Computed values

When AgCuSe$_{4}$SiZn in I-4 is calculated with PET-OMAD-S (machine-learned potential), the shear modulus (Hill average) is 22.91 GPa, the Young's modulus (Hill average) is 61.63 GPa, the elastic constant C11 is 84.33 GPa, the elastic constant C12 is 55.47 GPa, the elastic constant C13 is 56.99 GPa and the elastic constant C33 is 88.33 GPa.
We ran PET-OMat-S (machine-learned potential) on Ir$_{3}$MoRu$_{3}$Ti in P4mm and found that its shear modulus (Hill average) is 147.2 GPa, its Young's modulus (Hill average) is 373.7 GPa, its elastic constant C11 is 404.0 GPa, its elastic constant C12 is 206.2 GPa, its elastic constant C13 is 203.8 GPa and its elastic constant C33 is 396.7 GPa.
We ran DFT (PBEsol) on half-Heusler titanium nickel tin and found that its shear modulus (Hill average) is 73.88 GPa, its Young's modulus (Hill average) is 188.1 GPa, its elastic constant C11 is 244.0 GPa, its elastic constant C12 is 85.23 GPa and its elastic constant C44 is 70.42 GPa. In experiments on it, the shear modulus is 67.5 GPa (half-Heusler, isotropic polycrystal, printed as c44, RUS) and the Young's modulus is 171.6 GPa (half-Heusler, polycrystal, hot-pressed, RUS).
We ran DFT (r2SCAN) on xenotime-type lutetium orthophosphate and found that its shear modulus (Hill average) is 78.88 GPa, its Young's modulus (Hill average) is 203.9 GPa, its elastic constant C11 is 310.3 GPa, its elastic constant C12 is 32.63 GPa, its elastic constant C13 is 106.5 GPa and its elastic constant C33 is 401.6 GPa. Measurements on it find a shear modulus of 73.3 GPa (Hill average of elastic constants measured by Brillouin scattering), a Young's modulus of 192.1 GPa (Hill average of elastic constants measured by Brillouin scattering), a C11 of 320 GPa (Brillouin scattering), a C12 of 36 GPa (Brillouin scattering), a C13 of 115 GPa (Brillouin scattering) and a C33 of 382 GPa (Brillouin scattering).
When Pb$_{4}$Si$_{3}$Sn$_{5}$ in P3m1 is calculated with PET-MAD-S 1.6 (machine-learned potential), the shear modulus (Hill average) is 18.17 GPa, the Young's modulus (Hill average) is 47.71 GPa, the elastic constant C11 is 67.83 GPa, the elastic constant C12 is 31.29 GPa, the elastic constant C13 is 26.23 GPa and the elastic constant C33 is 78.78 GPa.
When AgAuCuTe$_{4}$V in P222 is calculated with HISS, the shear modulus (Hill average) is 12.46 GPa, the Young's modulus (Hill average) is 31.86 GPa, the highest zone-centre vibration of the computed cell is 289.4 cm⁻¹, the energy of mixing from Ag2CuVTe4 and Au2CuVTe4 in the P-42m structure is -0.199 meV/atom, the Poisson's ratio (Hill average) is 0.278 and the longitudinal speed of sound in a polycrystal is 2.534 km/s.
We ran SevenNet-0 (machine-learned potential) on Ba$_{3}$OS$_{2}$ in P-3m1 and found that its shear modulus (Hill average) is 20.76 GPa, its Young's modulus (Hill average) is 54.69 GPa, its elastic constant C11 is 72.49 GPa, its elastic constant C12 is 41.96 GPa, its elastic constant C13 is 36.58 GPa and its elastic constant C33 is 74.24 GPa.
We ran PET-OMat-S (machine-learned potential) on As$_{2}$Ga$_{5}$N$_{2}$P in R3m and found that its shear modulus (Hill average) is 42.58 GPa, its Young's modulus (Hill average) is 108.7 GPa, its elastic constant C11 is 131.2 GPa, its elastic constant C12 is 52.46 GPa, its elastic constant C13 is 45.33 GPa and its elastic constant C33 is 185.4 GPa.